Computed values

La2AlSi [Amm2, No. 38], -4.5% (010) biaxial strain; PET-OMat-S (machine-learned potential); strain-induced change in total energy 34.12 meV per atom; mean biaxial stress (tension positive) -4.593 GPa
Ba3Sr3Pb2SbGe3 [C2, No. 5], +1% (010) biaxial strain; hybrid DFT (HSE06); calculated band gap 0.0 eV
BaBiPS4 [C2/m], on the lattice of BaBiBS4; DFT (PBEsol); DOS near E_F (about ±0.4 eV) 0.219 states/eV per atom
W2TiS5Te [Cm, No. 8], +0.5% (001) biaxial strain; HSE06+D3; calculated E_g^dir 0.877 eV; strain-induced change in total energy 0.249 meV per atom; mean biaxial stress (tension positive) 0.571 GPa
Sr2CdSb2 [Cmc21, No. 36]; hybrid DFT (HSE06); calculated band gap 1.2 eV
Ba2Cu2Cd2Te5 [P1], P1 order with 56% unlike pairs; DFT (PBEsol); ρ_calc 6.305 g/cc; average distance from each atom to its closest neighbor 2.774 Å; a-axis lattice constant 7.416 Å; cell length b 9.104 Å; length of lattice vector c 11.16 Å
Nb4W5Co [P4/mmm, No. 123]; DFT (r2SCAN); net magnetization 0.2 μ_B/atom
ordered Fe3Ga0.5In0.5 [P4/mmm, No. 123]; DFT (PBEsol); lowest q = 0 optical phonon frequency ν_opt (minus sign if imaginary) 120.2 cm⁻¹
Cu3Bi [I4/mmm, No. 139]; hybrid DFT (HSE06) (remark: without LO-TO splitting); top zone-centre optical mode 146 cm⁻¹
ordered Si0.5Ge0.5 [P-6m2, No. 187], -0.75% (10-10) biaxial strain; PET-MAD-S 1.6 (machine-learned potential); V/N 21 A^3/atom
TiTaCo3Ir [R3m, No. 160]; DFT-LDA; DOS near E_F (about ±0.2 eV) 1.528 states/eV per atom; maximum atom-resolved spin moment 0.000 μ_B
CsHgAlCl6 [P312, No. 149]; PET-OMat-S (machine-learned potential); formation energy -1.5 eV per atom
BaP2O4H4 [Ccce, No. 68], uniaxial strain ∥ [001]: -1%; MS-B86bl; average electron effective mass 0.74 m0
TiIrGe [P-6m2]; hybrid DFT (HSE06); isotropic aggregate V_P 5.363 km s⁻¹; shear sound speed (polycrystalline) 2.734 km s⁻¹; Debye characteristic temperature from elastic data 371.5 K; vs experiment: TiIrGe (Pnma): Debye temperature 399 K (polycrystal, calorimetric, T^3 term of low-temperature specific heat)
Ta4Nb5 [I4/mmm]; hybrid DFT (HSE06); V/N 18 A^3/atom
Li2InNiF8 [Cmmm], at 9 GPa; HSE12; net magnetization 0.1 μ_B/atom
ordered Rb0.5K0.5NbO3 [Amm2, No. 38]; MS0; formation energy -2.7 eV per atom
ZrRuIr2 [P4/mmm, No. 123]; DFT (r2SCAN); Debye characteristic temperature from elastic data 391.0 K
Pb2TaO4 [I4/mmm]; SCAN+rVV10; formation energy -1.9 eV per atom
Bi4Se3 [C2/m]; hybrid DFT (HSE06); formation energy -0.3 eV per atom
Ti [Fm-3m, No. 225]; AM05; DOS near E_F (about ±0.2 eV) 1.629 states/eV per atom; mean Fermi velocity ⟨v_F⟩ 3.578 10⁵ m/s
ordered CaZr0.5Ti0.5O3 [P4/mmm, No. 123]; revTPSS; reciprocal of the direction-averaged inverse hole effective mass 1.441 m0
LaCo [P63/mmc]; DFT (PBEsol); V/N 21 A^3/atom
monoclinic benzene (C6H6), +3% (001) biaxial strain; PBEsol+D3(BJ); average electron effective mass 1.52 m0
ordered Ba0.5Ca0.5HfO3 [P4/mmm, No. 123]; GW (G0W0 from HSE06); calculated E_g^dir 5.983 eV
C16H8N2 [P-1, No. 2], at p = 1 GPa; EV93; calculated band gap 1.5 eV
FeS6F2 [P-1, No. 2], AFM, alternating (010) planes; hybrid DFT (HSE06); net magnetization 0.0 μ_B/atom
Rb2LiGaF6 [Fm-3m]; PET-MAD-S 1.6 (machine-learned potential); V/N 14 A^3/atom; vs experiment: Rb2LiGaF6 (R-3m): volume 14.17 Å³/atom (diffraction)
Sr2ZrPtO6 [I4/m]; TPSS; calculated band gap 1.9 eV
TiVCrN3 [P3m1, No. 156]; MACE-MPA-0 (machine-learned potential); lowest q = 0 optical phonon frequency ν_opt (minus sign if imaginary) 114.1 cm⁻¹
Ga2Al3NP4 [R3m, No. 160]; DFT (PBEsol) (remark: doubtful: the gap is so narrow that the bands may be inverted); average electron effective mass 0.13 m0
ordered AlP0.5As0.5 [Pmn21, No. 31]; evGW0@r2SCAN; calculated E_g^dir 2.516 eV